[optB88-vdW] PtGeSi [Imm2]: theoretical band gap = 0.00 eV
[revTPSS] monoclinic BiSbV2O8 [P2, #3], +3% biaxial strain in the (100) plane: theoretical band gap = 2.53 eV
[rMS-RPBEl] cubic MnGe [P213, #198]: theoretical band gap = 0.00 eV [lab value: band gap 0 eV (a metal, no gap)]
[HSE06] monoclinic LiS2 [P21/c, #14]: theoretical band gap = 1.36 eV
[HSE06] trigonal Ta3NaLi2O9 [P-3m1, #164]: theoretical band gap = 3.72 eV
[PBEsol] B5P3AsSb [R3m], +5.4% shear strain between [1-100] and [0001]: theoretical band gap = 0.00 eV
[HSE06] tetragonal Ag2MgGeS4 [P-42m, #111]: theoretical band gap = 1.71 eV
[LC-ωPBE] rhombohedral GaCa2IO6 [R3, #146]: theoretical band gap = 9.89 eV
[HSE12+SOC] monoclinic CuYMgAs2 [Cm, #8]: theoretical band gap = 0.99 eV
[HSE06] Ag2BC2 [I4/mmm]: theoretical band gap = 0.00 eV
[AM05] tetragonal NaCsO [P4/nmm, #129]: theoretical band gap = 1.52 eV
[DD-r2SCANH] fluorite CaF2: theoretical band gap = 12.77 eV [lab value: band gap 12.6 eV]
[HSE06] tetragonal AlGaTi [P4/nmm, #129]: theoretical band gap = 0.00 eV
[DD-r2SCANH+SOC] orthorhombic AlGaCu2O4 [Pmma, #51]: theoretical band gap = 3.43 eV [lab value: CuAl0.5Ga0.5O2 (alloy, R-3m): band gap 2.84 eV (optical absorption)]
[AM05] monoclinic GaInCdSe2Te2 [C2, #5], at 1 GPa: theoretical band gap = 0.99 eV
[GLLB-SC] tetragonal NbLi3O4 [I4/mmm, #139]: theoretical band gap = 3.28 eV
[HSE06] BaSr2Ca2Te5 [C2/m]: theoretical band gap = 2.19 eV
[r2SCAN+SOC] CoPt2Ni [P2/m], +2.4% biaxial strain in the (001) plane: theoretical band gap = 0.00 eV
[TASK] triclinic Ga2InN2Sb [P1, #1]: theoretical band gap = 0.00 eV
[LDA] B2 ZnSc [Pm-3m, #221]: theoretical band gap = 0.00 eV
[r2SCAN+SOC] CrSn2 [I4/mmm]: theoretical band gap = 0.00 eV
[TM] trigonal HgLaCsBr6 [P312, #149], at 1 GPa: theoretical band gap = 2.18 eV
[HSE06] rhombohedral WCsBr6 [R-3m, #166]: theoretical band gap = 0.00 eV
[HSE06] AgCuHgPbTe4 [I-4], on the lattice of AgCuHgGeTe4: theoretical band gap = 0.00 eV
[PBEsol+DMFT] tetragonal Ru2ZrSb [P4/mmm, #123]: theoretical band gap = 0.00 eV
[HSE06] tetragonal LiBSe2 [I-42d, #122]: theoretical band gap = 2.86 eV
[HISS] Zr4CN3 [Pmmm]: theoretical band gap = 0.00 eV
[mBEEF] rhombohedral Lu4Sr3O9 [R3, #146]: theoretical band gap = 4.22 eV
[r2SCAN+SOC] tetragonal AgPd3Hf2 [P4mm, #99]: theoretical band gap = 0.00 eV
[PBEsol] GaAl5P5As [Cm]: theoretical band gap = 1.34 eV
[r2SCAN] TiMoN [Pmn21]: theoretical band gap = 0.00 eV
[LDA] rhombohedral ordered PbGe0.5Sn0.5 [R-3m, #166]: theoretical band gap = 0.00 eV